DD-r2SCANH with spin-orbit coupling predicts that LiCaAuC₄ (space group C2) has a calculated band gap of 4.19 eV.

r2SCAN meta-GGA gives Ba₂CePaO₆ (space group C2/m) (remark: the magnetic order is undecided) a largest atomic moment of 0.93 μB, a magnetisation of 0.07 T and a lead of parallel spins over the best other order of 0.0 meV per magnetic atom.

r2SCAN meta-GGA gives BaMg3SiN4 (space group P-1) a net moment of 0.00 μB per atom.

GGA-PBE gives MgTi₃Ni₂B₄ (space group Pmmm) a density of 5.08 g/cm³, an energy above competing phases of 46 meV/atom, a cohesive energy of 5.92 eV/atom and a states at Fermi level of 0.56 per eV per atom.

r2SCAN meta-GGA gives Y₃Pt₅Al₆ (space group C2/m) an energy of formation of -1.16 eV per atom.

r2SCAN+rVV10 gives MoO₃ (space group Cm) a density of 4.30 g/cm³, an energy above competing phases of 66 meV/atom, a cohesive energy of 5.67 eV/atom and a states at Fermi level of 0.04 per eV per atom. In experiments on MoO3 (molybdite, Pnma), the density is 4.709 g/cm³ (X-ray density). In experiments on MoO3 (rhombic, Pnma), the cohesive energy is 5.5367 eV per atom (0 K).

r2SCAN+rVV10 predicts that Gd₅O₄(SeO₃)₂Br₃ (space group C2/m) has an energy of formation of -2.74 eV per atom.

r2SCAN+rVV10 predicts that FeNb₂S₄ (space group Pc) has a calculated least direct gap of 0.63 eV.

r2SCAN+rVV10 predicts that MnAl₂Te₄ (space group I4̄) has a net moment of 0.00 μB per atom.

GGA-PBE gives YMg3NiSi2 (space group P4/nmm) a density of 3.50 g/cm³, a cohesive energy of 3.64 eV/atom and a states at Fermi level of 0.38 per eV per atom.

HSE06 hybrid DFT gives CsTaWO6 (space group Imma) a calculated band gap of 4.22 eV. Experiment gives CsTaWO6 (alloy, Fd-3m) a band gap of 3.5 eV (diffuse reflectance).

the RPA on the volume (on PBEsol's orbitals) gives cubic perovskite LiBaF₃ a volume by the RPA of 12.63 Å³ per atom.

r2SCAN meta-GGA predicts that Na₂GeP₂ (space group Ibam) has a volume of 23.1 Å³ per atom.

PBEsol, harmonic gives KAg₂F₂ (space group R3̄m) (element: Ag) a lowest optical phonon at Γ (negative if imaginary) by PBEsol of 56 cm⁻¹, a highest phonon at Γ without the LO shift by PBEsol of 338 cm⁻¹, a lowest phonon among the waves that double the cell (negative if imaginary) by PBEsol of 27 cm⁻¹, a most imaginary phonon (negative, or 0 if there is none) by PBEsol of 0 cm⁻¹, a top of the phonon spectrum by PBEsol of 338 cm⁻¹ and a mean phonon frequency by PBEsol of 146 cm⁻¹.

r2SCAN+rVV10 gives K2BaI4 (space group Pbam) a net moment of 0.00 μB per atom.

HSE06 hybrid DFT predicts that KLaO2 (space group I41/amd) has a calculated least direct gap of 4.72 eV.